1. PbSrZrSnO6 [F-43m]: rVV10 softest optical mode frequency at q = 0 (negative if unstable) -166.5 cm-1
2. NiNa₂O₂ [#139]: r2SCAN0 net magnetization 0.40 μ_B/atom
3. Ga₂NAs [#156], under biaxial strain of -1.2% in the (0001) plane: PBEsol energy difference ΔE with respect to the unstrained lattice 3.051 meV atom⁻¹, average in-plane stress (tensile positive) -2.447 GPa
4. 2H-WSSe [P63mc]: GFN1-xTB (tight binding) mean atomic volume 17.8 A^3/atom
5. Sn₂ZrHfS₈ [#156], under biaxial strain of -0.8% in the (0001) plane: LDA hole effective mass (harmonic mean over directions) 0.737 m_0, energy difference ΔE with respect to the unstrained lattice 1.648 meV atom⁻¹, average in-plane stress (tensile positive) -1.373 GPa
6. HfZr2Ti2N5 [I4/mmm], +2.4% biaxial strain in the (110) plane, other dimensions held: SevenNet-0 (machine-learned potential) energy difference ΔE with respect to the unstrained lattice 24.60 meV atom⁻¹, average in-plane stress (tensile positive) 13.61 GPa
7. C15 CaPd2 [Fd-3m], at 12 GPa: PBEsol computed band gap Eg 0.00 eV
8. SnReS4 [Imma]: r²SCAN density of states within about 0.4 eV of the Fermi energy 0.470 states/eV per atom, degree of spin polarisation around EF 3.43 %, maximum spin magnetic moment on a single atom 0.544 μB
9. MgO [Fm-3m], -1.6% uniaxial strain along [111]: PBE+D3(BJ) energy difference ΔE with respect to the unstrained lattice 2.619 meV atom⁻¹, applied uniaxial stress (σ > 0 for tension) -5.599 GPa
10. β-quartz GeO2 [P6222]: PET-OMAD-S (machine-learned potential) mean atomic volume 16.4 A^3/atom; vs measured: GeO2 (P42/mnm): volume = 9.26 Å³/atom (diffraction)
11. SnO₂ [#15]: GLLB-SC computed direct band gap 3.401 eV; vs measured: SnO2 (P42/mnm): band gap = 3.6 eV (bulk)
12. CaH₂GeO₄ [#122], 9 GPa: PBEsol mean atomic volume 9.4 A^3/atom
13. Hf2Ti5N7 [C2/m], C2/m order with 48% unlike pairs: PET-OMat-S (machine-learned potential) mean atomic volume 10.3 A^3/atom
14. Heusler Ga₂IrLi, under biaxial strain of +3% in the (001) plane: r²SCAN (remark: doubtful) energy difference ΔE with respect to the unstrained lattice 5.175 meV atom⁻¹
15. HfZrNb2O8 [P-4m2]: SevenNet-l3i5 (machine-learned potential) mean atomic volume 11.4 A^3/atom
16. CdZn3S3Se [R3m], -1.5% uniaxial strain along [0001], other dimensions held: PBEsol computed direct band gap 1.426 eV
17. SnC2Si9 [P3], -1% biaxial strain in the (0001) plane: PBE electron band mass 0.31 m_0
18. Cs3TaO8 [I-42m]: MACE-MPA-0 (machine-learned potential) mean atomic volume 20.0 A^3/atom
19. calcite CaCO₃ [#167], 4 GPa: PBEsol low-frequency dielectric constant 10.6; vs measured: CaCO3 (calcite, R-3c) at ambient pressure: static permittivity = 8 (typical rounded value, at MHz to GHz)
20. MnFePd6 [Fm-3m]: PBE elastic stiffness c44 90.10 GPa, maximum spin magnetic moment on a single atom 3.926 μB, ν (Hill average) 0.330, longitudinal wave speed cL in a polycrystal 4.831 km/s, aggregate shear-wave velocity VS 2.434 km/s, θD from the mean sound velocity 330.4 K
21. GaPt₆Ni [#123]: SevenNet-0 (machine-learned potential) polycrystalline shear modulus in the Voigt-Reuss-Hill approximation 45.09 GPa, polycrystalline Young's modulus (Hill) 126.8 GPa, elastic stiffness c13 209.4 GPa, elastic stiffness c33 256.5 GPa, elastic stiffness c44 65.65 GPa, largest normal-mode wavenumber at the simulation cell's Brillouin-zone center 175.3 cm-1
22. tetragonal VLaO₄: PBEsol (remark: doubtful) hole effective mass (harmonic mean over directions) 1.481 m_0
23. cubic ZrCaO₃ [#221], starting from the Pm-3m structure: GW (G0W0 from PBE) computed direct band gap 5.145 eV
24. Zr5AuSn3 [P63/mcm]: r²SCAN density of states within about 0.4 eV of the Fermi energy 0.726 states/eV per atom
25. SnZrS₄, sheet, uniaxially strained in-plane by +0.75%, normal to a shortest lattice vector: HSE06@PBE computed band gap Eg 1.10 eV
26. AlN [#194]: GW (G0W0 from PBE) computed band gap Eg 3.05 eV; vs measured: AlN (wurtzite, P63mc): band gap = 6.0 eV (300 K)
27. GaAlNAs [P3m1], -1.5% uniaxial strain along [0001]: PBE density of states within about 0.2 eV of the Fermi energy 0.102 states/eV per atom, energy difference ΔE with respect to the unstrained lattice 2.165 meV atom⁻¹, applied uniaxial stress (σ > 0 for tension) -2.756 GPa
28. Al₂Th₃ [#127], under biaxial strain of +3% in the (001) plane: r²SCAN (remark: doubtful) largest Th–ligand distance in the first coordination shell 3.713 angstrom
29. FeLaO₃ [#221]: PBE+rVV10L density of states within about 0.2 eV of the Fermi energy 0.497 states/eV per atom, degree of spin polarisation around EF -65.72 %, maximum spin magnetic moment on a single atom 2.367 μB; vs measured: FeLaO3 (orthorhombic perovskite, Pnma): ordered moment = 4.6 μB (for Fe)
30. PtMn₃N [#115]: rSCAN density of states within about 0.4 eV of the Fermi energy 0.430 states/eV per atom, maximum spin magnetic moment on a single atom 3.443 μB
31. Al₃NiLa [#107]: PBE bulk modulus 85 GPa
32. PtSnSe₄ [#12]: r2SCAN+rVV10 electronic density of states at the Fermi level N(EF) 0.067 states/eV per atom